{"formula": "GaO(OH)", "sg": "Pca21", "measured": "GaO(OH) (Pnma): volume = 8.19 Å³/atom (diffraction)", "xc": "r2SCAN", "mean atomic volume [A^3/atom]": 7.9}
{"formula": "ordered Cs0.5K0.5CoO2", "sg": "P4mm", "xc": "r2SCAN+U", "mean atomic volume [A^3/atom]": 16.4}